Al3SeS (P2/m) by r2SCAN+SOC => DOS near EF (about ±0.2 eV) 0.182 states/eV per atom
D03 Fe3Ge, +2.4% uniaxial strain along [111] by BEEF-vdW => DOS near EF (about ±0.2 eV) 0.865 states/eV per atom, mean carrier speed at the Fermi energy 3.241 10⁵ m/s, electron spin polarization in an energy window around EF -29.88 %, maximum local spin moment 2.538 μB, strain energy 5.744 meV atom⁻¹, σ (uniaxial, tension positive) 6.216 GPa [lab value: unstrained Fe3Ge (Pm-3m): ordered moment 2.2 μB (for Fe, magnetization and Mossbauer spectroscopy)]
ordered Hf0.5Zr0.5Co2 (#216) by WC => DOS near EF (about ±0.2 eV) 1.308 states/eV per atom
AsNaTe2Zr2 (#166) by TPSS => DOS near EF (about ±0.2 eV) 0.319 states/eV per atom
Ge2Pd3Ru3Si (#174) by r2SCAN meta-GGA => DOS near EF (about ±0.2 eV) 0.944 states/eV per atom
I2MoO2 (#15), at 4 GPa by OFR2 => DOS near EF (about ±0.2 eV) 0.136 states/eV per atom
Cu2SnS3 (Imm2) by LDA+U => DOS near EF (about ±0.2 eV) 0.037 states/eV per atom
L10 PtV by DFT-LDA (remark: doubtful: the average over energy may be far from the value at the Fermi level itself, and can even change the other way) => DOS near EF (about ±0.2 eV) 0.674 states/eV per atom
AuCu3-type Tl3Y by SCAN => DOS near EF (about ±0.2 eV) 0.503 states/eV per atom, mean carrier speed at the Fermi energy 6.956 10⁵ m/s
MgSbTa (#129) by r2SCAN meta-GGA => DOS near EF (about ±0.2 eV) 0.621 states/eV per atom, Drude ħω_p (rms average over x, y and z) 2.399 eV, basal-plane Drude plasma energy ħω_p 2.721 eV, intraband plasma frequency ωp (E ∥ c) 1.569 eV, directionally averaged resistivity–mean free path product 24.28 10⁻¹⁶ Ω m², in-plane ρ0 × λ (⊥ c) 19.30 10⁻¹⁶ Ω m²
CuAl2-type NiTa2 (#140) by rVV10 => DOS near EF (about ±0.2 eV) 1.026 states/eV per atom
RuSi (#62) by r2SCAN-L => DOS near EF (about ±0.2 eV) 0.714 states/eV per atom
Rh3Al2In (P4/mmm) by MS-PBEl => DOS near EF (about ±0.2 eV) 0.291 states/eV per atom
TiMoNiAl (F-43m) by SOGGA11 => DOS near EF (about ±0.2 eV) 1.261 states/eV per atom, mean carrier speed at the Fermi energy 2.147 10⁵ m/s
TiGeAs (P4/nmm) by DFT (PBEsol) => DOS near EF (about ±0.2 eV) 0.383 states/eV per atom, Hill shear modulus 91.88 GPa, modulus of elasticity (Hill average) 221.6 GPa, stiffness matrix element C11 247.2 GPa, stiffness matrix element C12 79.31 GPa, stiffness matrix element C13 54.26 GPa
Ag3La2Si (#25) by AM05 => DOS near EF (about ±0.2 eV) 0.668 states/eV per atom
SrCuO2 (P4/mmm), on the lattice of CaCuO2 by BLYP => DOS near EF (about ±0.2 eV) 0.190 states/eV per atom, mean carrier speed at the Fermi energy 6.444 10⁵ m/s, maximum local spin moment 0.000 μB
HfTa4 (#12) by HSE06 hybrid DFT => DOS near EF (about ±0.2 eV) 1.055 states/eV per atom
CoNi4Pd (#156), +2.4% uniaxial strain along [11-20] by r2SCAN meta-GGA => DOS near EF (about ±0.2 eV) 1.154 states/eV per atom, electron spin polarization in an energy window around EF -73.25 %, maximum local spin moment 2.027 μB, strain energy 4.608 meV atom⁻¹, σ (uniaxial, tension positive) 4.935 GPa
Mo3Pb (#223) by r2SCAN meta-GGA => DOS near EF (about ±0.2 eV) 0.612 states/eV per atom, Hill shear modulus 91.54 GPa, modulus of elasticity (Hill average) 241.0 GPa, stiffness matrix element C11 376.5 GPa, stiffness matrix element C12 139.9 GPa, stiffness matrix element C44 77.04 GPa
Ga3Ge (Fm-3m) by DFT-LDA (remark: doubtful: the k-mesh, or the interpolation on it, may be too coarse) => DOS near EF (about ±0.2 eV) 0.346 states/eV per atom, mean carrier speed at the Fermi energy 13.33 10⁵ m/s
AgPt5Si (#123) by r2SCAN+SOC => DOS near EF (about ±0.2 eV) 0.678 states/eV per atom
Al5PtTiW (#25) by DFT (PBEsol) => DOS near EF (about ±0.2 eV) 0.556 states/eV per atom, Hill shear modulus 82.73 GPa, modulus of elasticity (Hill average) 209.6 GPa, ν_VRH 0.267, longitudinal sound velocity vl (polycrystalline) 5.787 km s⁻¹, polycrystalline shear wave velocity 3.263 km s⁻¹
CaNiRuSi2 (#119) by DFT (PBEsol) => DOS near EF (about ±0.2 eV) 0.373 states/eV per atom, Hill shear modulus 79.56 GPa, modulus of elasticity (Hill average) 197.6 GPa, stiffness matrix element C11 227.5 GPa, stiffness matrix element C12 97.08 GPa, stiffness matrix element C13 77.31 GPa
O6PbRe2 (#162) by DFT-LDA => DOS near EF (about ±0.2 eV) 0.753 states/eV per atom, electron spin polarization in an energy window around EF -24.38 %, maximum local spin moment 0.323 μB
MnCuGa (P63/mmc), +2.4% biaxial strain in the (11-20) plane by HSE06 hybrid DFT => DOS near EF (about ±0.2 eV) 0.282 states/eV per atom, electron spin polarization in an energy window around EF -15.64 %, maximum local spin moment 4.357 μB, strain energy 8.147 meV atom⁻¹, ⟨σ∥⟩ (tension positive) 3.580 GPa
ordered Hf0.5Zr1.5GeN (#156), on the lattice of HfZr3Sn2N2 by r2SCAN meta-GGA => DOS near EF (about ±0.2 eV) 0.410 states/eV per atom
AlCuPdRh (#216), at 12 GPa by SOGGA => DOS near EF (about ±0.2 eV) 0.280 states/eV per atom, mean carrier speed at the Fermi energy 6.160 10⁵ m/s
Hf4AuGeC2 (P-6m2) by r2SCAN+SOC (remark: doubtful: the average over energy may be far from the value at the Fermi level itself, and can even change the other way) => DOS near EF (about ±0.2 eV) 0.426 states/eV per atom
CuSnSrZn2 (#44), on the lattice of SrAuZn2Sn by DFT (PBEsol) => DOS near EF (about ±0.2 eV) 0.480 states/eV per atom, Drude ħω_p (rms average over x, y and z) 5.569 eV, directionally averaged resistivity–mean free path product 12.32 10⁻¹⁶ Ω m²
GeHfPd (#186) by MVS => DOS near EF (about ±0.2 eV) 0.244 states/eV per atom
Mg3SnS4 (P4/mmm), +1.8% shear strain between [100] and [001] by DFT (PBEsol) => DOS near EF (about ±0.2 eV) 0.023 states/eV per atom, strain energy 0.671 meV atom⁻¹, shear stress component 0.619 GPa